DFT results

formula, symmetry, case, functional, remark, result, measured
InAlS3, R-3, -, DFT (PBEsol), -, mean electron mass 0.14 electron masses, -
Lu2AsPO8, I-4m2, -, DFT (PBEsol), -, lowest optical phonon at the zone centre (negative if imaginary) 100.1 cm⁻¹; mean electronic relative permittivity 3.481, -
wurtzite GaN, P63mc, -, HSEsol, -, theoretical band gap 2.92 eV, band gap = 3.4 eV (2H)
MgCuZn2O4, Pm, -, MACE-MPA-0 (machine-learned potential), without LO-TO splitting, top optical phonon 508 cm⁻¹, -
GaAlP2, P-4m2, +1% (001) biaxial strain, DFT (PBE), -, lattice constant a 3.935 Å; lattice constant c 10.89 Å; density 3.124 g/cm³; mean distance to the nearest neighbour 2.391 Å; shortest distance from Ga to its first shell of neighbours 2.393 Å; longest distance from Ga to its first shell of neighbours 2.397 Å, -
AuCrSe2, P-3m1, -, MACE-MPA-0 (machine-learned potential), -, elastic constant C11 103.4 GPa; elastic constant C12 84.78 GPa; elastic constant C13 80.15 GPa; elastic constant C33 110.0 GPa; elastic constant C44 -23.80 GPa, -
Zn2SSe, P-4m2, -1% (001) biaxial strain, Stillinger-Weber (force field), -, volume 21.3 Å³ per atom, -
BaGe6N8, Imm2, -, DFT (PBE), doubtful: it includes the strain energy of another functional's geometry, energy of formation -0.18 eV per atom, -
Ba2BiNbO6, P4/mmm, under an applied pressure of 6 GPa, WC, -, density of states within about 0.2 eV of the Fermi level 0.130 states/eV per atom, -
In2PCl, R-3m, -, PET-OMAD-S (machine-learned potential), -, volume 23.9 Å³ per atom, -
PbI2, -, freestanding sheet, PET-OMat-S (machine-learned potential), -, lowest optical phonon at the zone centre (negative if imaginary) 53.47 cm⁻¹, -
Pb4SSeTe2, Pmm2, -1.6% (001) biaxial strain, optB86b-vdW, -, theoretical band gap 0.34 eV, -
rutile (TiO2), -, +1.5% (001) biaxial strain, DFT-LDA, -, volume 10.3 Å³ per atom, unstrained TiO2 (P42/mnm): volume = 10.38 Å³/atom (diffraction)
CaCdLi10, P6/mmm, -, DFT (PBE), -, energy of formation 0.04 eV per atom, -
RhCoIr2, C2/m, -, DFT (PBEsol), not the ground state, mean distance from the Ir site to its 12 nearest neighbours 2.649 Å, -
Ga4Al4P3As5, Pm, -1.6% [010] uniaxial strain, DFT (PBEsol), -, "hole mass (harmonic mean over directions) 0.231 m_e; energy relative to the unstrained cell 2.119 meV/atom; uniaxial stress, positive in tension -1.961 GPa", -
BaSrHfSnO6, P42/mmc, -1.5% biaxial strain in the (001) plane, DFT (PBEsol), -, strain normal to the (001) plane 0.830 %, -
Sb2SeTe2, -, "freestanding sheet, under an in-plane biaxial strain of +3%", PET-OMat-S (machine-learned potential), -, "energy relative to the unstrained cell 12.07 meV/atom; mean in-plane stress, positive in tension 1.931 N/m", -
WFeCu2Sb2, P4mm, +3% uniaxial strain along [110], DFT (PBEsol), -, "largest spin moment on one atom 1.871 μB; energy relative to the unstrained cell 8.249 meV/atom; uniaxial stress, positive in tension 5.360 GPa", -
Ta3Ti3C4, P3m1, -, DFT (PBE), -, density of states within about 0.2 eV of the Fermi level 0.606 states/eV per atom; spin polarisation near the Fermi level 9.64 %; largest spin moment on one atom 0.331 μB, -
Ge3Si3N8, R-3m, +1% (0001) biaxial strain, DFT (PBE), -, "hole mass (harmonic mean over directions) 0.846 m_e; energy relative to the unstrained cell 3.318 meV/atom; mean in-plane stress, positive in tension 6.285 GPa", -
LaLuAl2O6, P-3m1, -, SevenNet-l3i5 (machine-learned potential), without LO-TO splitting, top optical phonon 810 cm⁻¹, -
Au2AgIn2, P3m1, +1.5% (0001) biaxial strain, PBE+D3(BJ), -, volume 20.5 Å³ per atom, -
LiAlS2, P3m1, "+3% (0001) biaxial strain, out-of-plane dimension fixed", GW (G₀W₀@PBE), -, theoretical smallest direct gap 3.022 eV, -
alpha-rhombohedral B, -, -, GW (G₀W₀@PBE), -, theoretical band gap 1.90 eV, "B (phase not stated): band gap = 1.56 eV (indirect, extrapolated to 0 K, optical absorption)"
MgCd2ZnS4, R3m, -, DFT (PBEsol), -, bulk modulus 63 GPa, -
KAlTe2, I4/mcm, -, BLYP+D3, -, volume 33.7 Å³ per atom, -
AlBP2, C2/m, -1% [010] uniaxial strain, rev-vdW-DF2, -, lattice constant a 24.11 Å; lattice constant b 3.345 Å; lattice constant c 6.037 Å; density 2.757 g/cm³; mean distance to the nearest neighbour 2.032 Å; shortest distance from B to its first shell of neighbours 1.771 Å, -
VS2, -, "freestanding sheet, under an in-plane biaxial strain of +2.4%", PW91, -, work function 5.65 eV, -
WMo3SeTe7, P3m1, -, revPBE, -, theoretical smallest direct gap 0.617 eV, -
CdHgSe2, P3m1, -, DFT (PBE), -, volume 30.3 Å³ per atom, -
InB5P6, Amm2, -, rev-vdW-DF2, -, volume 17.4 Å³ per atom, -